Simulation summary

crystal & symmetry & system & theory & remark & result & lab value \\
\hline
rhombohedral lead hafnate (PbHfO₃) & R3m, No. 160 & - & r2SCAN & - & ΔEf -2.76 eV/atom & - \\
MgGa2SnAs4 & I-42m & - & PET-MAD-S 1.6 (machine-learned potential) & - & volume per atom 25.2 Å3/atom & - \\
Pd4Te7Se & P3m1 & - & r2SCAN & - & volume per atom 24.5 Å3/atom & - \\
rhombohedral HgMg₃S₃Te & R3m, No. 160 & - & HISS & - & computed lowest direct bandgap 1.242 eV & - \\
tetragonal YMnIr₂Al & I4̄m2, No. 119 & - & PBEsol & not the ground state & computed band gap 0.00 eV & - \\
tetragonal Ta₂CrIr & P4/mmm, No. 123 & -2.4% biaxial strain in the (001) plane & AM05 & - & DOS within ~0.2 eV of EF 0.654 states/eV per atom; Fermi velocity averaged over the Fermi surface 3.617 10⁵ m/s & - \\
cubic V₆PdSb & Pm3̄, No. 200 & - & MACE-MPA-0 (machine-learned potential) & - & minimum optical phonon frequency ω_min at the Γ point (imaginary modes negative) 66.42 cm^-1 & - \\
orthorhombic NiAg₅ & Cmmm, No. 65 & -0.75% biaxial strain in the (001) plane & EAM (force field) & - & volume per atom 16.2 Å3/atom & - \\
orthorhombic Li₂SnSe₃ & Imm2, No. 44 & - & HSE06 & - & volume per atom 25.6 Å3/atom & Li2SnSe3 (Cc): volume = 25.08 Å³/atom (173 K, diffraction) \\
orthorhombic Si₂CGe & Fmm2, No. 42 & -2.4% uniaxial strain along [001], other dimensions held & PBEsol & - & DOS within ~0.2 eV of EF 0.061 states/eV per atom; strain energy 5.873 meV per atom; uniaxial stress σ (positive in tension) -4.869 GPa & - \\
monoclinic Ba₂SiGeO₆ & P2₁, No. 4 & - & PBE0 & - & computed lowest direct bandgap 6.659 eV & - \\
orthorhombic Rb₂Au₂SeS₃ & Amm2, No. 38 & - & mTASK & doubtful & harmonic average of the effective mass of holes over crystal directions 1.128 m₀ & - \\
LuFCl2 & C2/c & - & PBEsol+U & - & computed band gap 4.87 eV & - \\
rhombohedral RbLi₂Bi & R3m, No. 160 & - & PBEsol & - & volume per atom 33.3 Å3/atom & - \\
BaAlF6 & Fm-3m & - & HSEsol & - & minimum optical phonon frequency ω_min at the Γ point (imaginary modes negative) 17.58 cm^-1 & - \\
monoclinic MgV₂Cl₆ & C2/m, No. 12 & - & HISS & not the ground state & maximum local spin moment 2.661 Bohr magnetons & - \\
YNiC2 & Amm2 & - & LDA & - & computed band gap 0.00 eV & - \\
PbSn4S5 & C2/m & - & r2SCAN & - & volume per atom 24.9 Å3/atom & - \\
CsKLi2Te2 & P4mm & - & PBEsol & - & static relative permittivity 9.1 & - \\
tetragonal Cd₂OTe & I4̄2d, No. 122 & +3% biaxial strain in the (001) plane, other dimensions held & r2SCAN & - & minimum optical phonon frequency ω_min at the Γ point (imaginary modes negative) 47.98 cm^-1 & - \\
rhombohedral In₂B₂PSb₃ & R3m, No. 160 & - & PBEsol & - & DOS within ~0.2 eV of EF 0.207 states/eV per atom & - \\
cubic Ti₃NbN₄ & Pm3̄m, No. 221 & - & r2SCAN & - & bulk modulus 302 GPa & - \\
orthorhombic NbCoPd & Imm2, No. 44 & - & PBEsol & - & mass density 10.12 g cm⁻³; mean distance to the closest neighbouring atom 2.571 angstrom; mean interatomic distance between palladium and its 12 nearest neighbouring atoms 2.770 angstrom; mean interatomic distance between cobalt and its 12 nearest neighbouring atoms 2.732 angstrom & - \\
PtCu2Al & I-4m2 & on the lattice of PtNi2Al & AM05 & - & DOS within ~0.2 eV of EF 0.338 states/eV per atom; Fermi velocity averaged over the Fermi surface 7.959 10⁵ m/s & - \\